When LiAuSn (P63/mmc) is calculated with GGA-PBE, the unit-cell edge length a is 4.743 Å, the unit-cell parameter c is 6.143 Å, the crystallographic density D_x is 8.952 g/cc and the mean NN distance is 2.850 Å. Experimentally, it has a = 4.671, c = 6.037 Å (X-ray diffraction). We ran MACE-MPA-0 (machine-learned potential) on RbLaOSe (Pmm2, no. 25) and found that its polycrystalline shear modulus in the Voigt-Reuss-Hill approximation is 12.20 GPa, its Hill-averaged Young's modulus is 32.24 GPa, its isotropic Poisson ratio (VRH) is 0.321, its longitudinal sound velocity v_l (polycrystalline) is 3.396 km/s, its polycrystalline shear wave velocity is 1.744 km/s and its Debye temperature derived from elastic moduli is 181.2 K.